{"formula": "KNa2BiBr6 (potassium sodium bismuth bromide)", "sg": "R3", "xc": "r2SCAN", "ε(0)": 7.5}
{"formula": "LaAg", "sg": "Cmcm", "xc": "BEEF-vdW", "ΔHf [eV per atom]": -0.25}
{"formula": "TiW2N3 (titanium tungsten nitride)", "sg": "R32", "xc": "HSE03+SOC", "computed band gap Eg [eV]": 0.00}
{"formula": "ordered ZnGa0.5Al0.5", "sg": "C2/m", "case": "at 8 gigapascals", "xc": "PBEsol", "frequency of the lowest Γ-point optical mode (negative values denote imaginary frequencies) [cm-1]": 83.39}
{"formula": "ordered Cd0.2Hg0.2Zn0.6Se", "sg": "R3m", "case": "in the CdHgZn3S5 lattice", "xc": "HSE06", "computed band gap Eg [eV]": 1.60}
{"formula": "intermetallic Y2PtCu", "sg": "Amm2", "xc": "LDA (VWN)", "density of states within about 0.2 eV of the Fermi energy [states/eV per atom]": 0.628, "Fermi-surface average of vF [10⁵ m/s]": 4.147}
{"formula": "Na2HgTe2 (sodium mercury telluride)", "sg": "I4/mmm", "xc": "PBEsol+D3(BJ)", "average electron effective mass [m_0]": 0.24}
{"formula": "Zr6Nb", "sg": "R-3", "xc": "r2SCAN", "density of states within about 0.2 eV of the Fermi energy [states/eV per atom]": 1.344}
{"formula": "RbCsK3F5", "sg": "Cm", "xc": "PBEsol", "ΔHf [eV per atom]": -2.68}
{"formula": "Cd2PbS2Te", "sg": "Imm2", "case": "on the lattice of Cd2HgS2Te", "xc": "r2SCAN", "remark": "without LO-TO splitting", "highest phonon wavenumber at q = 0 (without LO–TO splitting) [cm-1]": 312}
{"formula": "intermetallic PdAuIn2", "sg": "P-3m1", "case": "ε_biax = -1.5% in the (0001) plane", "xc": "r2SCAN", "unit-cell edge length a [Å]": 4.167, "unit cell dimension c [Å]": 5.561, "crystallographic density Dx [g/cm3]": 10.59, "average nearest-neighbor distance [Å]": 2.748, "minimum distance from In to its nearest neighbors [Å]": 2.738, "first-shell In bond distance (max.) [Å]": 2.821}
{"formula": "IO2F", "sg": "Cc", "case": "+3% biaxial strain in (010), no Poisson relaxation", "xc": "rVV10", "average nearest-neighbor distance [Å]": 1.877, "minimum distance from O to its nearest neighbors [Å]": 1.790, "first-shell O bond distance (max.) [Å]": 1.879}
{"formula": "ordered PbSnTeS0.5Se0.5", "sg": "Cm", "xc": "HSE06", "computed band gap Eg [eV]": 0.67}
{"formula": "CdSe (cadmium selenide)", "sg": "R3m", "xc": "PBEsol", "average volume per atom [Å³ per atom]": 28.1, "measured": "CdSe (P63mc): volume = 28.05 Å³/atom (diffraction)"}
{"formula": "InAuSTe", "sg": "I212121", "case": "in the AgInSTe lattice", "xc": "PBEsol", "computed band gap Eg [eV]": 0.00}
{"formula": "intermetallic MgMoCu2", "sg": "P4/mmm", "xc": "PBEsol", "average volume per atom [Å³ per atom]": 13.9}
{"formula": "intermetallic ScPtAu", "sg": "I4mm", "xc": "PBEsol", "elastic tensor component C13 [GPa]": 122.2, "elastic tensor component C33 [GPa]": 244.6, "elastic tensor component C44 [GPa]": 62.73, "direction-averaged Drude plasma frequency [eV]": 4.614, "basal-plane Drude plasma energy ħω_p [eV]": 4.405, "c-axis Drude plasma frequency [eV]": 5.005}
{"formula": "La5YO9 (lanthanum yttrium oxide)", "sg": "P3m1", "xc": "GW (G0W0 from PBEsol)", "computed lowest direct bandgap [eV]": 5.661}
{"formula": "intermetallic IrRhCdIn", "sg": "F-43m", "xc": "PET-OMat-S (machine-learned potential)", "remark": "without LO-TO splitting", "highest phonon wavenumber at q = 0 (without LO–TO splitting) [cm-1]": 174}
{"formula": "intermetallic MgAu2ZnIn", "sg": "P3m1", "xc": "PBEsol", "remark": "without LO-TO splitting", "highest phonon wavenumber at q = 0 (without LO–TO splitting) [cm-1]": 274}
{"formula": "CdI2-type SiS2", "sg": "P-3m1", "case": "+1% uniaxial strain along [11-20], other dimensions held", "xc": "PBEsol+D3(BJ)", "computed lowest direct bandgap [eV]": 1.932}
{"formula": "Ga2In5P5As2", "sg": "R3m", "case": "at 1 gigapascals", "xc": "r2SCAN", "average volume per atom [Å³ per atom]": 24.6}
{"formula": "Nb3C2As", "sg": "P63/mmc", "xc": "r2SCAN", "average volume per atom [Å³ per atom]": 13.3}
{"formula": "zircon-type VGdO4", "xc": "r2SCAN", "remark": "without LO-TO splitting", "highest phonon wavenumber at q = 0 (without LO–TO splitting) [cm-1]": 905, "measured": "highest zone-centre phonon = 884 cm⁻¹ (Raman)"}
{"formula": "Mg3GeO", "sg": "Imma", "xc": "SG4", "remark": "doubtful", "density of states within about 0.4 eV of the Fermi energy [states/eV per atom]": 0.096}
{"formula": "LiRbTeBr6", "sg": "P312", "xc": "HSE06", "computed band gap Eg [eV]": 3.36}
{"formula": "Li4IrO4 (lithium iridium oxide)", "sg": "C2/m", "xc": "r2SCAN", "remark": "not the ground state", "crystallographic density Dx [g/cm3]": 4.333, "average nearest-neighbor distance [Å]": 1.915, "unit-cell edge length a [Å]": 8.215, "length of lattice vector b [Å]": 5.422, "unit cell dimension c [Å]": 5.239, "∠(a, c) of the conventional cell [deg]": 111.1}
{"formula": "NaLuRuH6 (sodium lutetium ruthenium hydride)", "sg": "F-43m", "xc": "SevenNet-l3i5+D3(BJ) (machine-learned potential)", "polycrystalline P-wave velocity [km/s]": 4.370, "aggregate shear-wave velocity VS [km/s]": 2.084, "Debye temperature from elastic wave velocities [K]": 336.6}
{"formula": "Ni2Si3 (nickel silicide)", "sg": "P63/mmc", "xc": "PBEsol", "density of states within about 0.2 eV of the Fermi energy [states/eV per atom]": 0.276}
{"formula": "BiInS3 (bismuth indium sulfide)", "sg": "P21/m", "case": "ε_biax = +1.6% in the (010) plane", "xc": "HSE06", "computed lowest direct bandgap [eV]": 2.378, "measured": "BiInS3 (Pnma): band gap = 1.3 eV (film, 500 nm, optical absorption)"}
{"formula": "ordered Mg0.75Zn0.25Se", "sg": "Amm2", "case": "ε_biax = -2% in the (010) plane", "xc": "PBEsol", "remark": "without LO-TO splitting", "highest phonon wavenumber at q = 0 (without LO–TO splitting) [cm-1]": 319}
{"formula": "Sr3SSe2", "sg": "P-3m1", "xc": "r²SCAN+D3(BJ)", "ε(0)": 10.2}